Calculated properties

ReZn [No. 221]
functional: PW91
density of states N(E) averaged over approximately E_F ± 0.2 eV: 0.862 states/eV per atom
Fermi-surface average of v_F: 5.613 10⁵ m/s

ScAu₂ [No. 227]
functional: DFT (LDA)
density of states N(E) averaged over approximately E_F ± 0.2 eV: 1.321 states/eV per atom

MoFeP₂ [No. 164]
functional: DFT-r2SCAN
density of states N(E) averaged over approximately E_F ± 0.2 eV: 0.588 states/eV per atom
Fermi-surface average of v_F: 3.140 10⁵ m/s

A15 Zr3Sn [Pm-3n]
functional: DFT-r2SCAN
density of states N(E) averaged over approximately E_F ± 0.2 eV: 1.278 states/eV per atom

TaVCrC [No. 164], at p = 12 GPa
functional: DFT-PBE
density of states N(E) averaged over approximately E_F ± 0.2 eV: 0.653 states/eV per atom

Pt₇Ag [No. 225]
functional: r2SCAN+SOC
density of states N(E) averaged over approximately E_F ± 0.2 eV: 1.192 states/eV per atom

TiVO₄ [No. 65], (010)-plane biaxial strain: +0.5%
functional: DFT-PBEsol
density of states N(E) averaged over approximately E_F ± 0.2 eV: 0.480 states/eV per atom
spin polarisation near the Fermi level: 98.37 %
max. atomic spin moment m_s: 0.742 μ_B
E(ε) − E(0): 0.938 meV/atom
mean in-plane stress (negative in compression): 3.019 GPa

ZrHfNbN₃ [No. 44]
functional: DFT-PBEsol
density of states N(E) averaged over approximately E_F ± 0.2 eV: 0.323 states/eV per atom

Ir2PdNiGe4 [Pm]
functional: DFT-PBE
density of states N(E) averaged over approximately E_F ± 0.2 eV: 0.232 states/eV per atom

TaMoS₄, two-dimensional crystal
functional: DFT-PBE
density of states N(E) averaged over approximately E_F ± 0.2 eV: 0.443 states/eV per atom

TaNiGa2 [I4/mmm]
functional: DFT-PBE
density of states N(E) averaged over approximately E_F ± 0.2 eV: 1.308 states/eV per atom
Fermi-surface average of v_F: 2.171 10⁵ m/s

bcc W
functional: DFT-PBE
density of states N(E) averaged over approximately E_F ± 0.2 eV: 0.448 states/eV per atom
Fermi-surface average of v_F: 8.018 10⁵ m/s
Hill shear modulus: 148.5 GPa
VRH Young's modulus: 383.3 GPa
elastic constant C11: 513.0 GPa
elastic constant C12: 200.6 GPa
observed: shear modulus = 160 GPa (bcc, polycrystal), Young's modulus = 407 GPa (bcc, 293 K), C11 = 501 GPa (bcc), C12 = 204.4 GPa (single crystal, 300 K)

TaNbW2 [P2/m], +2% biaxial strain in the (001) plane
functional: DFT (LDA)
density of states N(E) averaged over approximately E_F ± 0.2 eV: 0.685 states/eV per atom

rhombohedral LaFeO₃, in the ferromagnetic phase
functional: optB86b-vdW
density of states N(E) averaged over approximately E_F ± 0.2 eV: 0.582 states/eV per atom
spin polarisation near the Fermi level: -65.30 %
max. atomic spin moment m_s: 2.520 μ_B
observed: LaFeO3 (orthorhombic perovskite, Pnma): ordered moment = 4.6 μB (for Fe)

AuIn₂ [No. 164]
functional: PBE+SOC
density of states N(E) averaged over approximately E_F ± 0.2 eV: 0.351 states/eV per atom
Fermi-surface average of v_F: 11.03 10⁵ m/s

NbWSe₄ [No. 65]
functional: DFT-PBE
density of states N(E) averaged over approximately E_F ± 0.2 eV: 0.693 states/eV per atom